Simulation summary

compound  space group  system  theory  remark  result  experiment
Ir2VAl  Fm-3m  on the lattice of Mn2VAl  DFT-LDA  -  density of states within about 0.2 eV of the Fermi level 1.274 states/eV per atom; mean Fermi velocity 2.184 10⁵ m/s; spin polarisation near the Fermi level 19.46 %; largest spin moment on one atom 0.816 μB  -
SnSe  P63mc, No. 186  -  r2SCAN meta-GGA  -  energy relative to the I4/mmm structure 120.6 meV/atom  -
Sb3S3O2  I4/mmm, No. 139  -3% biaxial strain in the (001) plane  rev-vdW-DF2  -  volume 18.5 Å³ per atom  -
BaHg4Sb2  C2/m, No. 12  -  MACE-MPA-0 (machine-learned potential)  -  lowest optical phonon at the zone centre (negative if imaginary) 12.32 cm⁻¹  -
orthorhombic Cu2ZnSiSe4  -  at 0.5 GPa  r2SCAN meta-GGA  -  lattice constant a 7.723 Å; lattice constant b 6.753 Å; lattice constant c 6.439 Å; density 5.305 g/cm³; mean distance to the nearest neighbour 2.337 Å; shortest distance from Zn to its first shell of neighbours 2.432 Å  Cu2ZnSiSe4 (Pmn21): a = 7.83, b = 6.737, c = 6.449 Å (295 K, X-ray powder diffraction, on the paper's own axes); Cu2ZnSiSe4 (orthorhombic wurtz-stannite, Pmn21) at ambient pressure: density = 5.22 g/cm³ (observed)
Y3Ni  Cmcm, No. 63  -  MACE-MPA-0 (machine-learned potential)  -  lowest optical phonon at the zone centre (negative if imaginary) 25.18 cm⁻¹  -
CoVO4  P2/c  -  r2SCAN meta-GGA  -  density 5.351 g/cm³; mean distance to the nearest neighbour 1.830 Å; lattice constant a 4.259 Å; lattice constant b 5.347 Å; lattice constant c 4.739 Å; β of the conventional cell 90.34 °  -
TaMoNiAl  F-43m, No. 216  -  r2SCAN meta-GGA  -  lattice constant a 6.171 Å; density 10.25 g/cm³; mean distance to the nearest neighbour 2.672 Å  -
Sr2HfTiSe6  P4mm, No. 99  at 1.5 GPa  WC  -  density of states within about 0.2 eV of the Fermi level 0.185 states/eV per atom  -
C20H14MnS10  P-1  -  CAM-B3LYP  -  largest spin moment on one atom 3.850 μB  -
YScAu2Si2  P3m1  at 12 GPa  rSCAN  -  density of states within about 0.2 eV of the Fermi level 0.338 states/eV per atom  -
Y3Pd2In3  P-62m  -2.4% biaxial strain in the (0001) plane  DFT (PBEsol)  -  volume 22.3 Å³ per atom  -
Hg3ZnSTe3  R3m, No. 160  -  SevenNet-0 (machine-learned potential)  -  volume 32.6 Å³ per atom  -
LiNbTe2  P63/mmc  -  DFT (PBEsol)  -  formation energy -0.70 eV per atom  -
α-rhombohedral B  -  -1.6% uniaxial strain along [11-20]  vdW-DF-C09  -  calculated band gap 1.34 eV  unstrained B (β-B, R-3m): band gap = 1.5 eV
Ag4Au5Cu  P2/m, No. 10  -  BEEF-vdW  doubtful: it includes the strain energy of another functional's geometry  formation energy -0.02 eV per atom  -